{"formula": "ScNiB2", "sg": "Pnma", "xc": "GGA-PBE", "density [g/cc]": 5.04, "decomposition energy (negative if stable) [meV atom⁻¹]": 67, "cohesion energy [eV per atom]": 5.97, "DOS at the Fermi level [per eV per atom]": 0.40}
{"formula": "Pb2GeSiO6", "sg": "Pmn2_1", "xc": "r²SCAN", "density [g/cc]": 6.43, "decomposition energy (negative if stable) [meV atom⁻¹]": 38, "cohesion energy [eV per atom]": 5.09}
{"formula": "rocksalt holmium monoselenide", "sg": "Fm-3m", "xc": "r²SCAN", "remark": "4f moments left out", "net magnetic moment μ [μ_B/atom]": 0.00}
{"formula": "antiperovskite Sm3SnC", "xc": "the Hubbard-I limit (on PBEsol, with multiplets scaled to measurement)", "energy of the unoccupied 4f level above the Fermi level [eV]": 1.48, "lanthanide valence in the Hubbard-I approximation": 3}
{"formula": "Sn2SeS3", "sg": "Pm", "xc": "r²SCAN+rVV10", "volume [Å^3/atom]": 23.9}
{"formula": "LiFeW2O8", "sg": "C2/c", "xc": "r²SCAN+U", "volume [Å^3/atom]": 10.9, "expt.": "volume = 10.83 Å³/atom (293 K, diffraction)"}
{"formula": "Na4O(OH)2", "sg": "C2/m", "xc": "r²SCAN+rVV10", "enthalpy of formation [eV per atom]": -1.39}
{"formula": "BaLaFe2O6", "sg": "P4/mmm", "xc": "r²SCAN+U", "density [g/cc]": 6.58, "decomposition energy (negative if stable) [meV atom⁻¹]": 19, "DOS at the Fermi level [per eV per atom]": 0.11}
{"formula": "V4NF5", "sg": "C2", "xc": "r²SCAN+U", "net magnetic moment μ [μ_B/atom]": 0.00}
{"formula": "Rh4As3Te5", "sg": "R3", "xc": "r²SCAN", "net magnetic moment μ [μ_B/atom]": 0.00}
{"formula": "W3Re3Be2Si", "sg": "P-62m", "xc": "r²SCAN", "volume [Å^3/atom]": 13.3}
{"formula": "K2Os3O8", "sg": "C2/m", "xc": "r²SCAN", "net magnetic moment μ [μ_B/atom]": 0.00}